DFT results

Formula	Space group	System	Theory	Theoretical band gap [eV]	measured
SrMg₂P₂	#164	-	PBEsol+D3	1.31	-
Ga₂S₂Te	#9	+3% uniaxial deformation along [100], cell otherwise fixed	GW (G₀W₀@PBEsol)	2.75	-
YAuAgMg	#216	-	hybrid DFT (HSE06)	0.00	-
WRu	#51	-	DFT (r2SCAN)	0.00	WRu (phase not stated): band gap 0 eV (a metal, no gap)
ZrMoSi₂	#11	-	DFT-PBEsol	0.00	-
Sr₂ZnTe₂F₂	#115	+2.4% (100) biaxial strain	r²SCAN+D3(BJ)	1.90	-
BeTe	F-43m	+6.75% shear strain between [110] and [001]	r²SCAN+D3(BJ)-ATM	1.97	unstrained BeTe (zincblende, F-43m): band gap 2.7 eV
B₇N₆P	#160	-	hybrid DFT (HSE06)	0.00	-
ordered W₀.₇₅Mo₀.₂₅Se₂	#187	+2.4% (0001) biaxial strain	PBE0	1.71	-
Si4S7O	P1	-	HISS	4.19	-
ordered Rb₀.₅Li₀.₅GaS₂	#82	+2% (100) biaxial strain	hybrid DFT (HSE06)	3.43	-
ordered GaAs₀.₈Sb₀.₂	#119	-	hybrid DFT (HSE06)	0.92	-
Hf₂TiTe₆	#164	+1% (0001) biaxial strain	HSE12s+SOC	0.00	-
ilmenite CdSnO₃	#148	-	PBE0	3.49	band gap 3.07 eV (ilmenite)
ordered CdS₀.₄Se₀.₆	#160	-	rev-vdW-DF2	0.40	-
MoSeTe	R3m	+3% biaxial strain in the (0001) plane, other dimensions held	HSE12	1.00	-
CuSnBi	#216	under 4.5 GPa pressure	WC	0.00	-
CsInTe₂	#5	-	B3PW91	2.65	CsInTe2 (I4/mcm): band gap 2.16 eV
Sc3Cu4Si2	P-62m	-	DFT (LDA)	0.00	-
chalcopyrite ZnSnP₂	-	[110] axis strained uniaxially by +1.5%	HISS+SOC	1.98	unstrained ZnSnP2 (I-42d): band gap 1.45 eV (298 K)
Ba₃Au₂Cd₂As₄	#164	constrained to the Ba₃Au₂Zn₂As₄ lattice	hybrid DFT (HSE06)	0.00	-
In2Al3N5	R3m	at 5 GPa	DSH+SOC	2.60	-
AuAg5	P-62m	-	HISS	0.00	-
CdI2-type HfSe₂	-	under +1.5% shear between [11̄00] and [0001]	HSE06+D3	1.13	unstrained HfSe2 (1T octahedral layered, P-3m1): band gap 1.13 eV